Crystal	Space group	Case	measured	Functional	Remark	Result
PtSn7W8O32	C2, no. 5	-	-	r²SCAN	-	bulk modulus 84 GPa
Sr2Pd4Zn5	Fmmm, no. 69	-	-	r²SCAN	-	density 7.18 g/cm³; energy above competing phases 26 meV/atom; cohesive energy 3.04 eV/atom; states at Fermi level 0.29 per eV per atom
LaAg	Pnma	-	LaAg (Pm-3m): volume 26.58 Å³/atom (diffraction)	r²SCAN	-	volume 28.7 Å³/atom
wurtzstannite Cu2ZnGeS4	-	-	-	an optimally tuned hybrid (PBE-based, with a spin-orbit correction)	-	theoretical excess of the least direct gap over the band gap, by the optimally tuned hybrid 0.00 eV
MgB2O4	C2/c	-	-	r²SCAN	-	formation energy -2.73 eV/atom
MgNiSiO4	Imma	(112) surface	-	r²SCAN+U	-	surface energy 1.93 J/m2
Ni3Fe2(SeO3)6·2H2O	P-1	(001) surface	-	r²SCAN+U+rVV10	-	ionization energy 5.93 eV
Sr3Sb4	Fdd2, no. 43	(111) surface	-	r²SCAN+rVV10	-	surface energy 0.56 J/m2
baryte (BaSO4)	-	-	density 4.43 g/cm³ (barite)	HSE06	-	theoretical least direct gap 8.13 eV; theoretical band gap with spin-orbit coupling 8.06 eV; density 4.39 g/cm³; energy above competing phases -153 meV/atom
Y6WO12	R-3, no. 148	-	-	DD-r²SCANH with spin-orbit coupling	-	excess of the least direct gap over the band gap by DD-r2SCANH 0.06 eV
Ga2AsS	P4/mmm, no. 123	-	-	r²SCAN	-	shear modulus 54 GPa; Young's modulus 135 GPa
LuIn2	Cmmm	(131) surface	-	r²SCAN	on (131), with the saddle 0.43 eV below the gas	barrier to splitting gaseous H2O in r2SCAN 0.00 eV
CsHgHF6	Cm	(110) surface	-	r²SCAN	-	surface energy 0.19 J/m2
PrAsO4	I41/a	-	-	HSE06	-	density 5.98 g/cm³; energy above competing phases 11 meV/atom
NaNd3MnTi3O12	P1, no. 1	(1-11) surface	-	r²SCAN	-	surface energy 1.36 J/m2
NH4CdCl3-type RbPbI3	-	-	-	r²SCAN+rVV10	-	volume 42.6 Å³/atom